Simulation summary

When Na3N (Pm-3m) is calculated with HSE06, the cell volume per atom is 26.0 Å^3/atom. Experimentally, it has a volume of 26.37 Å³/atom (293 K, diffraction).

When HfZrSi4C6 (Cm) is calculated with mBEEF, the mixing energy relative to HfSi₂C₃ and ZrSi₂C₃ in the Imm2 structure is 0.553 meV atom⁻¹.

When hexagonal Ti₄C₂GeAl (P6̄m2) is calculated with PBEsol, the E_f is -0.84 eV/atom.

We ran r2SCAN on orthorhombic TiPt₄Al (Cmmm) (at the lattice parameters of TiCu₄Al) and found that its frequency of the lowest Γ-point optical mode (negative values denote imaginary frequencies) is -97.79 cm-1.